Li2Ni3F12 (lithium nickel fluoride) [Cmm2, No. 35], element: Li, temperature: 600, vacancies: 2 by PET-OMat, by classical dynamics (remark: an upper limit) -> log₁₀ of the lithium self-diffusion coefficient (or its upper limit) from molecular dynamics with a universal machine-learning potential at 600 K with 2% of Li sites vacant -5.34 cm²/s, log₁₀ σ_Li (ionic, 600 K, 2% of Li sites vacant, universal-potential MD, value or upper limit) -0.73 S/cm
Rb3BiBr6 (rubidium bismuth bromide) [P2_1/c, No. 14] by PBE -> magnetic moment 0.0 μ_B/atom
BaMgF4 (barium magnesium fluoride) [Cmc2_1, No. 36] by HSE06 -> calculated smallest direct gap 9.23 eV, density ρ 4.45 g/cm^3, ΔE vs. competing phases 2 meV/atom [measured: optical gap = 9.5 eV (absorption onset from transmission and excitation spectra), density = 4.5 g/cm³]
scheelite-type ErCrO4 by r²SCAN+U -> density ρ 6.88 g/cm^3, ΔE vs. competing phases 9 meV/atom